Measurements on Rb4Ge(P2Se6)2 (Pca21) find a volume of 30.18 Å³/atom (293 K, diffraction).
Q: What does rev-vdW-DF2 give for Rb4Ge(P2Se6)2 (space group Pca21)?
A: The atomic volume is 29.7 Å3/atom.

In experiments on Rh2VSn (I4/mmm), the volume is 15.04 Å³/atom (diffraction).
Q: What does MACE-MPA-0 (a learned potential that was trained on PBE), at its own relaxed structure and not DFT's give for tetragonal Rh₂VSn (space group No. 139)?
A: The atomic volume is 15.1 Å3/atom.

Experimentally, AgIO3 (Pca21) has a volume of 15.94 Å³/atom (diffraction).
Task: estimate the optB88-vdW result for orthorhombic AgIO₃ (space group No. 29).
Answer: atomic volume 15.6 Å3/atom

When AgGaTe2 (I-42d) is measured, the volume is 29.51 Å³/atom (diffraction).
Task: estimate the vdW-DF3-opt2 result for AgGaTe2 (space group I-42d).
Answer: atomic volume 30.7 Å3/atom

Measurements on Cs2AgInCl6 (Fm-3m) find a volume of 28.68 Å³/atom (213 K, diffraction).
Task: estimate the vdW-DF3-opt2 result for Cs₂AgInCl₆ double perovskite (space group No. 225).
Answer: atomic volume 28.4 Å3/atom

In experiments on MnS2 (Pa-3), the volume is 18.76 Å³/atom (diffraction).
Q: What does DFT-PBE give for hauerite (MnS₂) (space group No. 205)?
A: The atomic volume is 18.0 Å3/atom.

Q: What does revPBE+D3 give for scheelite-type BaWO₄?
A: The atomic volume is 17.1 Å3/atom.

Task: estimate the MS2 result for B2 RhAl (space group No. 221).
Answer: atomic volume 13.2 Å3/atom

Task: estimate the PET-OMat (a learned potential that was trained on PBE), at its own relaxed structure and not DFT's result for orthorhombic LaAl (space group No. 63).
Answer: atomic volume 26.6 Å3/atom

In experiments on ZrCl2 (R3m), the volume is 21.33 Å³/atom (diffraction).
Q: What does PBE+D3 give for 3R-ZrCl2 (space group R3m)?
A: The atomic volume is 21.1 Å3/atom.

Experiment gives Ta (Im-3m) a volume of 18.06 Å³/atom (diffraction).
Task: estimate the PBEsol, at 300 K with vibrations, on the crystal relaxed again in that result for bcc Ta.
Answer: atomic volume 17.8 Å3/atom

In the lab, SiC (F-43m) shows a volume of 10.35 Å³/atom (diffraction).
Task: estimate the revPBE+D3 result for 3C-SiC (space group F-43m).
Answer: atomic volume 10.2 Å3/atom

Task: estimate the r²SCAN0 result for perovskite BaZrS₃.
Answer: atomic volume 24.9 Å3/atom

Measurements on TmIn3 (Pm-3m) find a volume of 23.53 Å³/atom (diffraction).
Q: What does PBE+D3 give for cubic TmIn₃ (space group No. 221)?
A: The atomic volume is 23.6 Å3/atom.

In the lab, RbSb (P212121) shows a volume of 42.17 Å³/atom (diffraction).
Task: estimate the DFT-PBE result for orthorhombic RbSb (space group No. 19).
Answer: atomic volume 45.0 Å3/atom

Experimentally, Rb2O (Fm-3m) has a volume of 25.52 Å³/atom (diffraction).
Q: What does rev-vdW-DF2 give for antifluorite Rb₂O (space group No. 225)?
A: The atomic volume is 25.6 Å3/atom.

In the lab, CdO (Fm-3m) shows a volume of 12.94 Å³/atom (diffraction).
Q: What does MS2 give for rock-salt CdO?
A: The atomic volume is 12.9 Å3/atom.

As measured, Na2In2GeSe6 (Cc) has a volume of 28.33 Å³/atom (293 K, diffraction).
Task: estimate the DFT-r2SCAN result for monoclinic Na₂In₂GeSe₆ (space group No. 9).
Answer: atomic volume 29.4 Å3/atom

Task: estimate the vdW-DF3-opt2 result for tetragonal K₃NaSn₃Se₈ (space group No. 125).
Answer: atomic volume 29.9 Å3/atom

Experimentally, CsSbSe2 (P21/c) has a volume of 35.65 Å³/atom (diffraction).
Q: What does vdW-DF2 give for monoclinic CsSbSe₂ (space group No. 14)?
A: The atomic volume is 40.5 Å3/atom.

As measured, KClO3 (P21/m) has a volume of 17.05 Å³/atom (diffraction).
Q: What does BEEF-vdW give for monoclinic KClO₃?
A: The atomic volume is 19.0 Å3/atom.

Experimentally, Cu2ZnGeSe4 (I-42m) has a volume of 21.73 Å³/atom (diffraction).
Task: estimate the DFT-PBE result for stannite Cu₂ZnGeSe₄ (space group No. 121).
Answer: atomic volume 22.6 Å3/atom

When K2WO4 (C2/m) is measured, the volume is 18.36 Å³/atom (diffraction).
Q: What does LAK give for monoclinic K₂WO₄ (space group No. 12)?
A: The atomic volume is 18.0 Å3/atom.

Measurements on CdIn2O4 (Fd-3m) find a volume of 13.75 Å³/atom (diffraction).
Q: What does vdW-DF2 give for spinel CdIn₂O₄?
A: The atomic volume is 15.2 Å3/atom.

As measured, Ca3Al2Si3O12 (Ia-3d) has a volume of 9.80 Å³/atom (293 K, diffraction).
Q: What does SCAN give for cubic Ca₃Al₂Si₃O₁₂ (space group No. 230)?
A: The atomic volume is 10.3 Å3/atom.

Task: estimate the DFT-HSE06 result for Heusler Ni₂HfAl.
Answer: atomic volume 13.9 Å3/atom

In experiments on CsYCdSe3 (Cmcm), the volume is 30.91 Å³/atom (153 K, diffraction).
Q: What does LAK give for orthorhombic CsYCdSe₃ (space group No. 63)?
A: The atomic volume is 33.1 Å3/atom.

Q: What does DFT-r2SCAN give for L21 Pd₂HfGa?
A: The atomic volume is 16.1 Å3/atom.

Task: estimate the AM05 result for orthorhombic EuCdGeS₄ (space group No. 40).
Answer: atomic volume 23.2 Å3/atom

When YMnO3 (P63cm) is measured, the volume is 12.37 Å³/atom (180 K, diffraction).
Q: What does DFT-PBEsol give for h-YMnO₃ (space group No. 185)?
A: The atomic volume is 12.1 Å3/atom.

In the lab, V3Ir (Pm-3n) shows a volume of 13.70 Å³/atom (diffraction).
Q: What does optB86b-vdW give for A15 V3Ir (space group Pm-3n)?
A: The atomic volume is 13.4 Å3/atom.

Measurements on CrS (P63/mmc) find a volume of 14.81 Å³/atom (diffraction).
Q: What does DFT-PBE give for monoclinic CrS?
A: The atomic volume is 15.2 Å3/atom.